First-principles data

1. TiNiSi2 [P4/mmm, #123]: PBEsol a 3.771 angstrom, c lattice constant 3.496 angstrom, ρ 5.435 g cm⁻³, ⟨dNN⟩ 2.571 angstrom, shortest Ni–neighbor distance in the first coordination shell 2.571 angstrom, distance from Ni to its farthest first-shell neighbor 2.667 angstrom
2. TiSSe [P-6m2, #187]: PBE+D3(BJ) a 3.377 angstrom, c lattice constant 11.95 angstrom, ρ 4.472 g cm⁻³, ⟨dNN⟩ 2.495 angstrom
3. NbNiSi [F-43m]: PBE a 5.669 angstrom, ρ 6.552 g cm⁻³, ⟨dNN⟩ 2.455 angstrom
4. BiSbI6, sheet: PBEsol a 7.504 angstrom, ⟨dNN⟩ 3.022 angstrom, separation of the outermost nuclei along the surface normal 3.572 angstrom
5. ScCuCr2S4 [P4/mmm, #123], at 5 GPa: r²SCAN a 4.400 angstrom, c lattice constant 6.490 angstrom, ρ 4.503 g cm⁻³, ⟨dNN⟩ 2.290 angstrom, shortest S–neighbor distance in the first coordination shell 2.320 angstrom, distance from S to its farthest first-shell neighbor 2.320 angstrom
6. BeLa3PS4 [P-43m, #215], +3.6% biaxial strain in the (111) plane: PBEsol a 6.161 angstrom, ρ 4.166 g cm⁻³, ⟨dNN⟩ 2.457 angstrom, shortest S–neighbor distance in the first coordination shell 2.083 angstrom, distance from S to its farthest first-shell neighbor 2.126 angstrom, strain along the (111) plane normal -3.052 %
7. Nd2V2O7 [Fd-3m, #227]: PBEsol a 10.10 angstrom, ρ 6.469 g cm⁻³, ⟨dNN⟩ 2.003 angstrom
8. Y2Sc3N5 [C2/m, #12], +2% biaxial strain in the (100) plane: r²SCAN a 10.95 angstrom, b-axis lattice constant 3.375 angstrom, c lattice constant 8.280 angstrom, ρ 4.819 g cm⁻³, ⟨dNN⟩ 2.260 angstrom, shortest N–neighbor distance in the first coordination shell 2.186 angstrom
9. Zr3Ti3In2C2 [P-4m2, #115]: PBE a 4.432 angstrom, c lattice constant 8.828 angstrom, ρ 6.424 g cm⁻³, ⟨dNN⟩ 2.373 angstrom
10. Mg2CdZn3O6 [R3], +2.4% uniaxial strain along [0001]: PBEsol a 5.693 angstrom, c lattice constant 16.09 angstrom, ρ 5.000 g cm⁻³, ⟨dNN⟩ 1.987 angstrom, shortest Cd–neighbor distance in the first coordination shell 2.161 angstrom, distance from Cd to its farthest first-shell neighbor 2.194 angstrom
11. ordered GaP0.2As0.8 [I-4, #82], +1.5% biaxial strain in the (001) plane: PBE a 9.144 angstrom, c lattice constant 5.625 angstrom, ρ 4.797 g cm⁻³, ⟨dNN⟩ 2.455 angstrom, shortest As–neighbor distance in the first coordination shell 2.495 angstrom, distance from As to its farthest first-shell neighbor 2.503 angstrom
12. ordered ReS1.25Se0.75 [Pm, #6]: PBE+D3(BJ) a 5.750 angstrom, b-axis lattice constant 3.052 angstrom, c lattice constant 12.52 angstrom, ρ 8.630 g cm⁻³, ⟨dNN⟩ 2.418 angstrom, conventional-cell β 90.85 °
13. Co2Ge [Pnma, #62], -2% biaxial strain in the (010) plane: PBEsol a 4.861 angstrom, b-axis lattice constant 3.853 angstrom, c lattice constant 7.005 angstrom, ρ 9.645 g cm⁻³, ⟨dNN⟩ 2.351 angstrom, shortest Co–neighbor distance in the first coordination shell 2.331 angstrom [experimental value: Co2Ge (orthorhombic Co2Si-type, Pnma): a = 5.02, b = 3.82, c = 7.26 Å (XRD, on the paper's own axes); unstrained Co2Ge (hexagonal, P63/mmc): density 8.91 g/cm³ (theoretical)]
14. cubic SrTiO3 [Pm-3m, #221], +2% biaxial strain in the (111) plane: PBE a 3.979 angstrom, ρ 4.840 g cm⁻³, ⟨dNN⟩ 2.148 angstrom, shortest Ti–neighbor distance in the first coordination shell 1.990 angstrom, distance from Ti to its farthest first-shell neighbor 1.990 angstrom, strain along the (111) plane normal -1.155 % [experimental value: unstrained SrTiO3 (cubic perovskite, Pm-3m): a = 3.905 Å (bulk); unstrained SrTiO3 (tausonite, cubic perovskite, Pm-3m): density 5.12 g/cm³]
15. 4H-ZnS, -0.8% biaxial strain in the (0001) plane: PBE a 3.822 angstrom, c lattice constant 12.67 angstrom, ρ 4.040 g cm⁻³, ⟨dNN⟩ 2.350 angstrom, shortest S–neighbor distance in the first coordination shell 2.349 angstrom, distance from S to its farthest first-shell neighbor 2.362 angstrom [experimental value: unstrained ZnS (4H, P63mc): a = 3.82, c = 12.48 Å; unstrained ZnS (phase not stated): density 4.04 g/cm³]
16. Sb2S2Te [I4/mmm, #139], at 4.5 GPa: r²SCAN a 4.414 angstrom, c lattice constant 12.24 angstrom, ρ 6.063 g cm⁻³, ⟨dNN⟩ 2.804 angstrom, shortest Te–neighbor distance in the first coordination shell 3.526 angstrom, distance from Te to its farthest first-shell neighbor 3.772 angstrom
17. Pt2CuAl [P4/mmm, #123], +1.5% uniaxial strain along [110]: LDA a 3.940 angstrom, c lattice constant 3.434 angstrom, ρ 14.97 g cm⁻³, ⟨dNN⟩ 2.613 angstrom, shortest Al–neighbor distance in the first coordination shell 2.613 angstrom, distance from Al to its farthest first-shell neighbor 2.807 angstrom
18. K2TaNbS6 [R3m, #160], at 4 GPa: r²SCAN a 6.767 angstrom, c lattice constant 16.83 angstrom, ρ 4.064 g cm⁻³, ⟨dNN⟩ 2.481 angstrom, average nearest-neighbor distance at the 2-coordinate S site 2.429 angstrom
19. MoCrB8 [C2/m, #12], -0.8% uniaxial strain along [010]: PBEsol a 7.436 angstrom, b-axis lattice constant 2.866 angstrom, c lattice constant 7.410 angstrom, ρ 4.983 g cm⁻³, ⟨dNN⟩ 1.825 angstrom, shortest B–neighbor distance in the first coordination shell 1.738 angstrom
20. HfZrSi2O8 [I-4m2, #119]: LDA a 6.542 angstrom, c lattice constant 5.929 angstrom, ρ 5.941 g cm⁻³, ⟨dNN⟩ 1.699 angstrom, shortest Zr–neighbor distance in the first coordination shell 2.105 angstrom, distance from Zr to its farthest first-shell neighbor 2.249 angstrom
21. Co5Ni2SiGe3 [P-6m2, #187], at 9 GPa: PBEsol a 3.837 angstrom, c lattice constant 9.603 angstrom, ρ 8.925 g cm⁻³, ⟨dNN⟩ 2.274 angstrom, shortest Si–neighbor distance in the first coordination shell 2.215 angstrom, distance from Si to its farthest first-shell neighbor 2.509 angstrom
22. VWSe4, sheet: PBEsol a 3.265 angstrom, b-axis lattice constant 5.693 angstrom, ⟨dNN⟩ 2.487 angstrom, separation of the outermost nuclei along the surface normal 3.264 angstrom, shortest Se–neighbor distance in the first coordination shell 2.468 angstrom, distance from Se to its farthest first-shell neighbor 2.519 angstrom
23. La2ScAlO6 [R-3, #148], -0.8% biaxial strain in the (0001) plane: PBE a 5.572 angstrom, c lattice constant 13.61 angstrom, ρ 6.066 g cm⁻³, ⟨dNN⟩ 2.039 angstrom, shortest O–neighbor distance in the first coordination shell 1.927 angstrom, distance from O to its farthest first-shell neighbor 2.082 angstrom
24. S [P3221]: PBEsol (remark: doubtful) a 4.405 angstrom
25. Ti [Fm-3m, #225]: r²SCAN a 4.111 angstrom, ρ 4.576 g cm⁻³, ⟨dNN⟩ 2.907 angstrom, d_min(Ti–any atom) 2.907 angstrom [experimental value: Ti (fcc, Fm-3m): a = 4.02 Å (film, nanostructure, nanocrystalline, initial growth stage, ion-beam sputtered); Ti (α, P63/mmc): density 4.506 g/cm³]
26. CoCuSi4 [R-3m]: PBEsol a 3.853 angstrom, c lattice constant 18.82 angstrom, ρ 4.833 g cm⁻³, ⟨dNN⟩ 2.312 angstrom, shortest Si–neighbor distance in the first coordination shell 2.274 angstrom, distance from Si to its farthest first-shell neighbor 2.729 angstrom
27. Pb3SiS8 [R-3m, #166], +1.6% biaxial strain in the (0001) plane: LDA a 7.713 angstrom, c lattice constant 16.60 angstrom, ρ 5.277 g cm⁻³, ⟨dNN⟩ 2.458 angstrom, shortest Pb–neighbor distance in the first coordination shell 2.675 angstrom, distance from Pb to its farthest first-shell neighbor 2.687 angstrom
28. Sr2OsH6 [Fm-3m, #225]: PBEsol a 7.553 angstrom, ρ 5.726 g cm⁻³, ⟨dNN⟩ 1.939 angstrom
29. Cu3AsSe4 [I-42m], -1% biaxial strain in the (001) plane: r²SCAN a 5.510 angstrom, c lattice constant 11.20 angstrom, ρ 5.680 g cm⁻³, ⟨dNN⟩ 2.388 angstrom, shortest Cu–neighbor distance in the first coordination shell 2.376 angstrom, distance from Cu to its farthest first-shell neighbor 2.397 angstrom [experimental value: unstrained Cu3AsSe4 (I-42m): a = 5.57, c = 10.957 Å (298 K), density 5.61 g/cm³]
30. E-phase TiNiSi: PBE a 6.147 angstrom, b-axis lattice constant 3.662 angstrom, c lattice constant 7.020 angstrom [experimental value: a = 6.139 Å (powder, Guinier X-ray diffraction, on the paper's own axes)]
31. Cs2AgTaS4 [Fddd], +1.5% uniaxial strain along [100]: PBEsol a 5.966 angstrom, b-axis lattice constant 13.99 angstrom, c lattice constant 24.37 angstrom, ρ 4.460 g cm⁻³, ⟨dNN⟩ 2.633 angstrom, shortest S–neighbor distance in the first coordination shell 2.288 angstrom [experimental value: Cs2AgTaS4 (Fddd): a = 5.976, b = 14.098, c = 24.61 Å (diffraction, on the paper's own axes)]
32. ordered Sc0.5Ga0.5N [R-3m, #166]: PBE a 3.138 angstrom, c lattice constant 14.93 angstrom, ρ 5.585 g cm⁻³, ⟨dNN⟩ 2.186 angstrom